DFT results

tetragonal ZrOS (P4/nmm) / HSE / V/N: 13.6 Å³ per atom [measured: ZrOS (P213): volume 15.40 Å³/atom (diffraction)]
trigonal bismuth thioiodide (P3m1, #156) / r²SCAN+D4 / net magnetic moment μ: 0.00 μ_B/atom
rhombohedral LuAuO2 (R-3m, #166) / HSE / net magnetic moment μ: 0.00 μ_B/atom
cubic CaMgPb2 (Fm-3m, #225), compare: mixture / LDA / volume in the local-density approximation: 25.85 Å³ per atom / LDA formation energy: -0.365 eV per atom
Mg2Ir5BeB2 (P4/mbm) / GGA-PBEsol / PBEsol orientation-averaged coefficient of linear thermal expansion α at room temperature in the full quasiharmonic approximation: 8.2 10⁻⁶/K / PBEsol percentage of the other modes' thermal expansion cancelled at room temperature by phonons that stiffen on expansion: 0.0 %
hexagonal Th3Ir3BeP2 (P-62m, #189) / the learned potential PET-MAD, at its own relaxed structure and not DFT's / MLIP-relaxed volume: 18.55 Å³ per atom / ML-potential energy of formation for structures optimised with the same potential: -0.994 eV per atom / machine-learned force field energy above the hull of competing phases at MLFF-optimised geometries: 248 meV atom⁻¹
Rb2CdIn4As (P4mm) / the learned potential PET-MAD, at its own relaxed structure and not DFT's / MLIP-relaxed volume: 31.00 Å³ per atom / ML-potential energy of formation for structures optimised with the same potential: -0.324 eV per atom / machine-learned force field energy above the hull of competing phases at MLFF-optimised geometries: 38 meV atom⁻¹
rhombohedral Pd2SbI2 (R3m, #160) / r²SCAN+rVV10 / V/N: 26.3 Å³ per atom
Bi3SICl2 (C2/m) / HSE / calculated smallest direct gap: 0.95 eV
Cs2IrInH6 (Fm-3m) / r²SCAN+rVV10 / calculated smallest direct gap: 1.77 eV
hexagonal RbNaSeO3 (P6_3mc, #186) / r²SCAN+rVV10 / formation energy from the elements: -1.60 eV per atom
orthorhombic LiPtH2 (Pmmm, #47) / r²SCAN / ρ: 9.09 g/cc / formation energy ΔEcp relative to the most competing phases: 129 meV atom⁻¹ / atomization energy per atom: 3.31 eV per atom / electronic DOS g(EF): 0.10 per eV per atom